Calculated properties

SCAN predicts that Cd7MgSi4 (space group No. 215) has a volume of 21.5 Å³ per atom.
LDA predicts that HfPtSi (space group No. 62) has a volume of 15.5 Å³ per atom. When HfPtSi (Pnma) is measured, the volume is 15.91 Å³/atom (diffraction).
PBEsol gives Pd5Pt (space group No. 12) a volume of 14.6 Å³ per atom.
r²SCAN predicts that NiPtSi2 (space group No. 31) has a volume of 13.6 Å³ per atom.